1. intermetallic RbPbBi in P63mc: MVS calculated smallest direct gap 0.623 eV
2. CdSbO2Cl in C2/m: HSE calculated smallest direct gap 3.278 eV
3. Sr3SiO in Imma, -0.5% biaxial strain in the (100) plane: r2SCANh calculated smallest direct gap 0.741 eV [experimental value: Sr3SiO (Pnma): optical gap 0.84 eV (from a Tauc plot for a direct gap, at room temperature, by diffuse reflectance, on a pressed powder)]
4. C4H8N10O8 in P-1, at 6 GPa: HSE06+D3(BJ) calculated smallest direct gap 3.694 eV, hole mass (harmonic mean over directions) 2.950 m_e